MgCN2 (space group R-3m); r²SCAN; volume 10.9 Å^3/atom
orthorhombic perovskite ScAlO3; r2SCAN0; volume 9.1 Å^3/atom [experimental value: volume 9.30 Å³/atom (293 K, diffraction)]